SiC in P-6m2, sheet, 4 layers / PBE0@PBE / calculated lowest direct bandgap 3.214 eV; vs measured: bulk SiC (cubic, F-43m): smallest direct gap 6.0 eV (300 K)
zinc-blende cadmium sulfide / GGA-PBEsol / calculated lowest direct bandgap 0.875 eV; vs measured: band gap 2.42 eV (sphalerite, 298 K)
2H-tin disulfide, 2D sheet, 4-layer / LDA / calculated lowest direct bandgap 1.569 eV; vs measured: bulk SnS2 (CdI2 type, P-3m1): smallest direct gap 2.88 eV (single crystal, forbidden direct transitions, optical absorption)
Bi2SSeTe in R3m / HSE06@PBE / calculated lowest direct bandgap 0.368 eV
rhombohedral cadmium metagermanate in R$\bar{3}$c / HSE06@PBE / calculated lowest direct bandgap 2.744 eV
Ga2AlP2As in P3m1, (11-20) surface, 5.9 Å film / GGA-PBEsol / calculated lowest direct bandgap 0.478 eV
monoclinic MoWS$_{2}$Se$_{2}$ in Pm, 2D sheet, 1 ML / HSE06@PBE / calculated lowest direct bandgap 2.012 eV; vs measured: MoWS2Se2 (alloy, P63/mmc): optical gap 1.74 eV (nanostructure, UV-Vis absorbance)
orthorhombic Zn$_{2}$CdSe$_{3}$ in Imm2 / PBE0@PBE / calculated lowest direct bandgap 2.404 eV
MgZnO2, (001) film, about 9 Å thick ({100} on the underlying cubic axes), with Ca for the outermost Zn / GGA-PBE / calculated lowest direct bandgap 1.963 eV
In4AlP2As3 in I-4m2 / GGA-PBEsol / calculated lowest direct bandgap 0.370 eV
SnSiO4 in C2221 / HSE06@PBE / calculated lowest direct bandgap 4.736 eV
trigonal ScInO$_{3}$(11$\bar{2}$0) surface in P3m1, 11.8 Å thick / HSE / calculated lowest direct bandgap 3.554 eV